{"compound": "anatase TiO₂", "system": "biaxially strained by -1% in the (001) plane", "method": "DFT (PBEsol)", "lattice constant a [Å]": 3.736, "lattice constant c [Å]": 9.718, "density [g/cm³]": 3.912, "mean distance to the nearest neighbour [Å]": 1.917, "shortest distance from O to its first shell of neighbours [Å]": 1.917, "longest distance from O to its first shell of neighbours [Å]": 1.996, "experiment": "unstrained TiO2 (anatase, I41/amd): a = 3.786 Å (298 K), density = 3.894 g/cm³ (298 K)"}
{"compound": "WMo2VS8", "space_group": "Imm2", "system": "-3.6% biaxial strain in the (010) plane", "method": "r²SCAN+D3(BJ)", "lattice constant a [Å]": 3.056, "lattice constant b [Å]": 24.64, "lattice constant c [Å]": 5.296, "density [g/cm³]": 5.689, "mean distance to the nearest neighbour [Å]": 2.353, "shortest distance from S to its first shell of neighbours [Å]": 2.315}
{"compound": "CrWN2", "space_group": "P-6m2", "system": "-1% biaxial strain in the (0001) plane", "method": "DFT (PBEsol)", "lattice constant a [Å]": 2.764, "lattice constant c [Å]": 5.418, "density [g/cm³]": 12.22, "mean distance to the nearest neighbour [Å]": 2.078, "shortest distance from Cr to its first shell of neighbours [Å]": 2.063, "longest distance from Cr to its first shell of neighbours [Å]": 2.063}
{"compound": "Au₆PdPt", "space_group": "P4/mmm", "system": "biaxially strained by -1.2% in the (001) plane", "method": "DFT (PBE)", "lattice constant a [Å]": 4.064, "lattice constant c [Å]": 8.330, "density [g/cm³]": 17.91, "mean distance to the nearest neighbour [Å]": 2.873, "shortest distance from Pt to its first shell of neighbours [Å]": 2.873, "longest distance from Pt to its first shell of neighbours [Å]": 2.914}
{"compound": "HfSSe", "space_group": "P3m1", "system": "biaxially strained by +3% in the (0001) plane", "method": "PBE+D3(BJ)", "lattice constant a [Å]": 3.770, "lattice constant c [Å]": 5.835, "density [g/cm³]": 6.695, "mean distance to the nearest neighbour [Å]": 2.606, "shortest distance from Hf to its first shell of neighbours [Å]": 2.562, "longest distance from Hf to its first shell of neighbours [Å]": 2.695}
{"compound": "karrooite (Ti₂MgO₅)", "space_group": "Cmcm", "system": "pressurized to 3 GPa", "method": "DFT (PBEsol)", "lattice constant a [Å]": 3.707, "lattice constant b [Å]": 9.652, "lattice constant c [Å]": 9.915, "density [g/cm³]": 3.745, "mean distance to the nearest neighbour [Å]": 1.876, "shortest distance from O to its first shell of neighbours [Å]": 1.797, "experiment": "Ti2MgO5 (Cmcm): a = 3.745, b = 9.728, c = 9.99 Å (diffraction, on the paper's own axes); Ti2MgO5 (Cmcm) at ambient pressure: density = 3.58 g/cm³"}
{"compound": "MgLaLuO4", "space_group": "I4mm", "system": "at 1.5 GPa", "method": "DFT (PBEsol)", "lattice constant a [Å]": 3.795, "lattice constant c [Å]": 11.94, "density [g/cm³]": 7.769, "mean distance to the nearest neighbour [Å]": 2.041, "shortest distance from O to its first shell of neighbours [Å]": 1.898, "longest distance from O to its first shell of neighbours [Å]": 2.274}
{"compound": "ordered Hf₀.₅Zr₀.₅O₂", "space_group": "P4̄m2", "system": "biaxially strained by +1.2% in the (001) plane", "method": "DFT (PBEsol)", "lattice constant a [Å]": 3.612, "lattice constant c [Å]": 5.130, "density [g/cm³]": 8.280, "mean distance to the nearest neighbour [Å]": 2.078, "shortest distance from O to its first shell of neighbours [Å]": 2.073, "longest distance from O to its first shell of neighbours [Å]": 2.084}
{"compound": "P₂Se₃", "space_group": "P2₁/c", "method": "PBE+D3(BJ)", "lattice constant a [Å]": 5.500, "lattice constant b [Å]": 13.28, "lattice constant c [Å]": 8.235, "density [g/cm³]": 4.062, "mean distance to the nearest neighbour [Å]": 2.303, "β of the conventional cell [°]": 125.7}
{"compound": "NbTa₂C₃", "space_group": "P3̄m1", "method": "DFT (PBE)", "lattice constant a [Å]": 3.168, "lattice constant c [Å]": 7.755, "density [g/cm³]": 12.10, "mean distance to the nearest neighbour [Å]": 2.232}
{"compound": "TiLa₂MgO₆", "space_group": "P2₁/c", "method": "DFT (PBEsol)", "lattice constant a [Å]": 5.524, "lattice constant b [Å]": 5.574, "lattice constant c [Å]": 9.567, "density [g/cm³]": 6.151, "mean distance to the nearest neighbour [Å]": 2.052, "β of the conventional cell [°]": 125.2, "experiment": "a = 5.564 Å (powder XRD, on the paper's own axes)"}
{"compound": "Ti₂La₂O₇", "space_group": "Cmc2₁", "method": "DFT (PBEsol)", "lattice constant a [Å]": 3.892, "lattice constant b [Å]": 25.43, "lattice constant c [Å]": 5.529, "density [g/cm³]": 5.895, "mean distance to the nearest neighbour [Å]": 1.970, "shortest distance from La to its first shell of neighbours [Å]": 2.399, "experiment": "Ti2La2O7 (monoclinic layered perovskite, P21): density = 5.78 g/cm³ (theoretical density from unit cell)"}
{"compound": "TiZrBa₂O₆", "space_group": "Fm3̄m", "system": "pressurized to 5 GPa", "method": "DFT (r2SCAN)", "lattice constant a [Å]": 8.121, "density [g/cm³]": 6.321, "mean distance to the nearest neighbour [Å]": 2.163}
{"compound": "In3Ga2AsSb4", "space_group": "R3m", "system": "-1.6% biaxial strain in the (0001) plane", "method": "DFT (PBEsol)", "lattice constant a [Å]": 4.369, "lattice constant c [Å]": 55.05, "density [g/cm³]": 5.724, "mean distance to the nearest neighbour [Å]": 2.670, "shortest distance from Ga to its first shell of neighbours [Å]": 2.609, "longest distance from Ga to its first shell of neighbours [Å]": 2.665}
{"compound": "MoW₂S₆", "system": "2D form", "method": "DFT (PBEsol)", "lattice constant a [Å]": 3.143, "lattice constant b [Å]": 16.33, "mean distance to the nearest neighbour [Å]": 2.395, "height between the outermost atoms [Å]": 3.135}
{"compound": "Cd2SSe", "space_group": "P3m1", "method": "DFT (r2SCAN)", "lattice constant a [Å]": 4.253, "lattice constant c [Å]": 6.936, "density [g/cm³]": 5.134, "mean distance to the nearest neighbour [Å]": 2.577}
{"compound": "SnGe₃Si₂N₈", "space_group": "Pm", "method": "DFT (PBE)", "lattice constant a [Å]": 8.021, "lattice constant b [Å]": 3.101, "lattice constant c [Å]": 8.135, "density [g/cm³]": 4.755, "mean distance to the nearest neighbour [Å]": 1.813, "β of the conventional cell [°]": 119.4}
{"compound": "Sn₃Si₃C₄Ge₂", "space_group": "P3m1", "method": "rev-vdW-DF2", "lattice constant a [Å]": 3.354, "lattice constant c [Å]": 20.73, "density [g/cm³]": 5.212, "mean distance to the nearest neighbour [Å]": 2.086}
{"compound": "AlB2N3", "space_group": "Cm", "method": "PBE+D3(BJ)", "lattice constant a [Å]": 13.19, "lattice constant b [Å]": 2.640, "lattice constant c [Å]": 7.636, "density [g/cm³]": 2.696, "mean distance to the nearest neighbour [Å]": 1.551, "β of the conventional cell [°]": 122.9}
{"compound": "ScLa₃", "space_group": "Imm2", "system": "uniaxial strain ε = -1.2% along [010]", "method": "DFT (r2SCAN)", "lattice constant a [Å]": 3.733, "lattice constant b [Å]": 11.62, "lattice constant c [Å]": 6.308, "density [g/cm³]": 5.604, "mean distance to the nearest neighbour [Å]": 3.476, "shortest distance from Sc to its first shell of neighbours [Å]": 3.456}
{"compound": "La2YAl3O9", "space_group": "Cmmm", "system": "+2.4% biaxial strain in the (001) plane", "method": "DFT (PBEsol)", "lattice constant a [Å]": 5.420, "lattice constant b [Å]": 16.24, "lattice constant c [Å]": 3.681, "density [g/cm³]": 6.064, "mean distance to the nearest neighbour [Å]": 2.033, "shortest distance from Al to its first shell of neighbours [Å]": 1.840}
{"compound": "double perovskite Cs2CuBiCl6", "space_group": "Fm-3m", "system": "at 8 GPa", "method": "DFT (PBEsol)", "lattice constant a [Å]": 9.850, "density [g/cm³]": 5.220, "mean distance to the nearest neighbour [Å]": 2.580, "shortest distance from Cl to its first shell of neighbours [Å]": 2.318, "longest distance from Cl to its first shell of neighbours [Å]": 2.607, "change in volume [%]": -14.16}
{"compound": "RuPt₅Ge₂Si", "space_group": "Pm", "method": "DFT (PBE)", "lattice constant a [Å]": 6.397, "lattice constant b [Å]": 3.755, "lattice constant c [Å]": 6.468, "density [g/cm³]": 14.91, "mean distance to the nearest neighbour [Å]": 2.440, "β of the conventional cell [°]": 116.4}
{"compound": "RuZrSr₂O₆", "space_group": "I4/m", "system": "uniaxial strain ε = -1% along [001]", "method": "DFT (PBE)", "lattice constant a [Å]": 5.720, "lattice constant c [Å]": 8.085, "density [g/cm³]": 5.819, "mean distance to the nearest neighbour [Å]": 2.131, "shortest distance from Sr to its first shell of neighbours [Å]": 2.652, "longest distance from Sr to its first shell of neighbours [Å]": 3.084}